crystal, space group, case, experimental value, functional, remark, result
(110) β-gallium(III) nitride surface, -, 8.1 Å thick, GaN (P63mc): ionisation energy 7.5 eV (p-type; sum of electron affinity and band gap), r2SCAN, -, valence band maximum below the vacuum level 5.90 eV
monoclinic ordered WS0.5Se1.5, P21/m, -, -, HSE06@PBE, -, computed band-gap energy 1.26 eV
(11-20) hexagonal ZrTi2 surface, P-6m2, 11.7 Å thick, -, PBEsol, -, computed band-gap energy 0.00 eV
trigonal ordered Ge0.25Si0.75, P3m1, "Sb(Si) defect (site 8 of 9), substitution level 1/27", -, PBE, -, computed max. energy gap near E_F 0.242 eV; computed ε(lowest unoccupied) − ε(highest occupied) 0.000 eV
In2AlGa3Se4S2, -, nanosheet, -, PBE+D3(BJ), doubtful: it includes the strain energy of another functional's geometry, mixing enthalpy ΔH_mix with respect to InGa2Se2S and InAl2Se2S in the same 2D structure -5.586 meV/atom
Mo2SeS3, Cm, "sheet, 1 layer", -, LDA, -, computed minimum direct band gap 1.734 eV
orthorhombic germanium monosulfide, Pnma, "nanosheet, 3 ML", "GeS (orthorhombic layered, Pnma): ionisation energy 5.74 eV (XPS)", LDA, -, valence band maximum below the vacuum level 4.88 eV
Mn2IrGe, F-43m, "(110) surface, 6.2 Å film", -, LDA, doubtful, average DOS within approximately ±0.2 eV of the Fermi level 1.066 states/eV per atom; spin polarisation in the vicinity of the Fermi level -2.89 %; largest local magnetic moment (spin contribution) 3.188 μB
Ga4AlPAs4, Cm, "Sb substituting for As (site 3 of 4), 1 in 12", -, PBE, -, "a 7.013 Å; b 4.050 Å; c-axis lattice parameter 16.69 Å; ⟨d_NN⟩ (dopant site, 4-fold coordination) 2.615 Å; relative change in volume per atom 1.663 %"
ruthenium metal, -, "(001)-oriented film, t ≈ 10 Å, outermost Ru atoms replaced with Co", -, PBEsol, -, average DOS within approximately ±0.2 eV of the Fermi level 1.705 states/eV per atom; spin polarisation in the vicinity of the Fermi level -20.64 %; largest local magnetic moment (spin contribution) 1.442 μB
cuprite (copper(I) oxide), -, "Pd(Cu) defect, substitution level 1/32", -, PBE, -, "a 4.307 Å; ⟨d_NN⟩ (dopant site, 2-fold coordination) 2.056 Å; relative change in volume per atom 0.486 %"
orthorhombic Fe2CoNi, Pmmm, -, -, PET-OMat-S (machine-learned potential), -, bulk modulus 148 GPa
dicobalt boride, -, "(101)-oriented film, t ≈ 8 Å, outermost B atoms replaced with P", -, optB88-vdW, -, net magnetization 0.62 μ_B/atom
(110) θ-aluminum oxide surface, -, 8.6 Å thick, "bulk Al2O3 (sapphire, R-3c): band gap 9.0 eV (300 K)", PBE, -, computed minimum direct band gap 3.234 eV
YNi2B2C, I4/mmm, "(100) surface, 3.5 Å film", -, PBE, -, work function 4.03 eV
HfZr, R-3m, "(10-10) surface, 4.5 Å film", -, PBEsol, -, surface formation energy 1.81 J/m^2
Si2CGe, P3m1, "(11-20) surface, 5.2 Å film", -, r2SCAN, -, surface formation energy 0.71 J/m^2
tetragonal TaPO5, P4/nmm, -, -, PBEsol, -, static dielectric constant ε_0 12.8
CuGaSSe, P3m1, -, -, PW91, -, average DOS within approximately ±0.4 eV of the Fermi level 0.250 states/eV per atom
(0001) C40 molybdenum disilicide surface, -, 11.0 Å thick, MoSi2 (I4/mmm): work function 4.5 eV, SCAN, -, work function 4.17 eV
GaS, -, sheet, -, PBE, -, valence band maximum below the vacuum level 6.37 eV
monoclinic BiSbTe3, C2/m, "nanosheet, 2 ML", -, HSE06@PBE, -, valence band maximum below the vacuum level 5.06 eV
(11-20) rhombohedral ordered InP0.2As0.8 surface, R3m, 4.3 Å thick, -, PET-MAD-S 1.6 (machine-learned potential), -, surface formation energy 0.51 J/m^2
hexagonal WTiS2Te2, P-6m2, -, -, r²SCAN+rVV10, -, average DOS within approximately ±0.4 eV of the Fermi level 0.407 states/eV per atom; spin polarisation in the vicinity of the Fermi level 16.73 %; largest local magnetic moment (spin contribution) 0.688 μB
Al2InGa3As4N2, Cm, -, -, PET-MAD-S 1.6 (machine-learned potential), -, bulk modulus 88 GPa
HfSiC2, R3m, "Al substituting for Si, 1 in 7", -, optB88-vdW, -, computed max. energy gap near E_F 1.353 eV; computed ε(lowest unoccupied) − ε(highest occupied) 0.000 eV
trigonal Zn3S2Se, P3m1, "v(Se)[0] defect (site 1 of 2), 36-atom supercell, referenced to the pure elements", -, PET-MAD-S 1.6 (machine-learned potential), -, defect formation enthalpy ΔH_f 3.75 eV
tetragonal PbSn4Se5, I4/mmm, -, -, PBEsol, -, ΔE_f -0.47 eV per atom
(010) orthorhombic Ge2N2O surface, Cmc21, 5.8 Å thick, -, HSE06@PBE, -, computed band-gap energy 2.60 eV
tetragonal PtCuAl2, P4/mmm, "Cu(Pt)[0] defect, 32-atom simulation cell", -, PBEsol, -, average DOS within approximately ±0.4 eV of the Fermi level 0.253 states/eV per atom
CaMnSi, P4/nmm, "(100) surface, 9.8 Å film", -, LDA, -, net magnetization 0.80 μ_B/atom
VOCl, Pmmn, "sheet, 2 layers", -, r²SCAN+D3(BJ), -, valence band maximum below the vacuum level 5.73 eV